PBE run on Ni3Pd, slab model of the (111) surface, roughly 8 angstroms thick finished: electronic DOS in a window of about ±0.2 eV centered on the Fermi energy = 1.812 states/eV per atom, spin polarisation in the vicinity of the Fermi level = -81.86 %, largest local magnetic moment (spin contribution) = 0.729 Bohr magnetons
PBE run on KF, slab model of the (110) surface, roughly 11 angstroms thick finished: ionization potential = 5.6 eV
PBE+D3(BJ) run on 1T'-TaTe2, neutral V_Te (site 1 of 3), 27 atoms/cell finished: mean outward displacement of first-shell atoms from the defect site = -0.021 angstrom, maximum host-atom displacement = 0.151 angstrom
HSE06@PBE run on hexagonal ordered CdS0.5Se0.5 (10-10) surface (P63mc), film thickness 7.3 Å finished: theoretical band gap = 1.9 eV
PET-MAD-S 1.6 (machine-learned potential) run on cubic Ag3AsO4 (P-43n), P_As, on 1 of 4 sublattice sites finished: substitution energy = -3.8 eV
PBE+D3(BJ) run on Ti2Cl3Br3 (Cm), sheet, 1 layer finished: net magnetic moment μ = 0.2 Bohr magnetons per atom
PBE+D3(BJ) run on VPBr (P3m1), sheet, 3 layers finished: avg. NN distance r_NN = 2.429 angstrom, distance between the outermost atomic planes = 14.61 angstrom, mean spacing of neighbouring layers = 5.788 angstrom
PBE run on MgZnGe2O6 (R3), Ga substituting for Ge (site 2 of 2), 25% Ga finished: total spin moment m_s of the cell = 0.998 Bohr magnetons, largest local magnetic moment (spin contribution) = 0.138 Bohr magnetons
r2SCAN+D3(BJ)-ATM run on rhombohedral ScTe2Sb3Se (11-20) surface (R3m), film thickness 6.2 Å finished: electronic DOS in a window of about ±0.2 eV centered on the Fermi energy = 0.371 states/eV per atom
r2SCAN run on trigonal ordered Sn0.0625Ge0.9375 (P3m1), Al_Ge (site 5 of 15), on 1 of 45 sublattice sites finished: substitution energy = 0.1 eV
rev-vdW-DF2 run on monoclinic BaNCSCl (P21/m) finished: cell length a = 5.885 angstrom, cell parameter along the b axis = 4.617 angstrom, unit cell dimension c = 8.603 angstrom, mass density = 3.325 g cm⁻³, avg. NN distance r_NN = 2.006 angstrom, lattice angle β of the conventional cell = 99.44 degrees; vs observed: a = 5.886, b = 4.658, c = 8.644 Å (single crystal, single-crystal X-ray diffraction, on the paper's own axes)
PET-OMAD-S (machine-learned potential) run on rhombohedral CdSnF6 (R-3), neutral Cu_i, vs. pure elements, 32 atoms/cell finished: ΔE_f = 1.7 eV